DFT results

Within r²SCAN, CaMg2F6 (space group C2/m) is found to have a lattice thermal conductivity along a at 300 K by the Boltzmann equation in r2SCAN of 4.41 W/(m K), a lattice thermal conductivity along b at 300 K by the Boltzmann equation in r2SCAN of 6.56 W/(m K), a lattice thermal conductivity along c at 300 K by the Boltzmann equation in r2SCAN of 4.27 W/(m K), a free path beyond which half of the heat is carried at 300 K by the Boltzmann equation in r2SCAN of 16.7 nm, a mean lattice thermal conductivity with one isotope of each element at 300 K by the Boltzmann equation in r2SCAN of 5.22 W/(m K) and a share of the heat-carrying phonons' scattering that is by four-phonon collisions at 300 K by the Boltzmann equation in r2SCAN of 13.0 %.
a (101̄0)-oriented Fe₃Ge₂In surface (space group P6/mmm) was studied in r²SCAN, where its work function equals 4.43 eV.
Within rev-vdW-DF2, Ag₄Sb₂Sr (space group R3̄m) is found to have a volume of 23.1 Å³/atom. As measured, it has a volume of 23.19 Å³/atom (295 K, diffraction).
Within r2SCAN+U, a (101)-oriented Ca₃FeMgNaO₁₄Si₄ surface (space group P1) is found to have a surface energy of 1.01 J/m2.
perovskite DyInO₃ was studied in HSE06, where its density equals 8.40 g/cm³ and its energy above competing phases equals 53 meV/atom.
Within r²SCAN, Ca₂OP₂Sr₂ (space group I4/mmm) is found to have a formation energy of -1.93 eV/atom.
Within a fit to the RPA's screening (on r2SCAN's bands), BaCa₂O₁₂Y₆ (space group P6̄) is found to have an inverse range of the screening of 1.41 Å⁻¹.
AgBa₂CoN₂ (space group Pmmm) was studied in r²SCAN, where its shear modulus equals 32 GPa and its Young's modulus equals 84 GPa.
Dy₂O₆S (space group C2/c) was studied in r²SCAN, where its formation energy equals -2.98 eV/atom.
GeSiS3 (space group P21/c) was studied in r²SCAN, where its static dielectric constant equals 9.1.
AlHf₂Tc (space group Fm3̄m) was studied in r²SCAN, where its density equals 11.13 g/cm³, its energy above competing phases equals 101 meV/atom, its cohesive energy equals 6.09 eV/atom and its states at Fermi level equals 0.38 per eV per atom.
CdNSc₂ (space group Cmcm) was studied in r²SCAN, where its volume equals 16.5 Å³/atom.
Within r2SCAN+rVV10, with independent particles, η-CFe₂ is found to have a film's extinction coefficient k at 193 nm of 2.55 and a film's refractive index n at 193 nm of 1.72.
Al₂Ca₃P₄ (space group C2/c) was studied in r²SCAN, where its density equals 2.48 g/cm³, its energy above competing phases equals -35 meV/atom and its cohesive energy equals 4.20 eV/atom. Experiment gives it a density of 2.474 g/cm³ (monoclinic, 200 K, calculated from X-ray cell).
YCo2Ga3 (space group P6/mmm) was studied in r²SCAN, where its density equals 7.44 g/cm³, its energy above competing phases equals 51 meV/atom, its cohesive energy equals 4.09 eV/atom and its states at Fermi level equals 0.44 per eV per atom.
a (310)-oriented Pb₃Se₂₄Tb₁₄ surface (space group C2) was studied in r2SCAN+rVV10, where its surface energy equals 0.74 J/m2.